DFT results

With RPBE, we obtain for In3AlN4 [P3m1, no. 156] an atomic volume of 15.2 Å³/atom.

Experiment gives unstrained Li2S (Fm-3m) a volume of 15.62 Å³/atom (diffraction). With revPBE+D3(BJ), we obtain for antifluorite Li2S (+2.4% biaxial strain in the (110) plane) an atomic volume of 14.4 Å³/atom.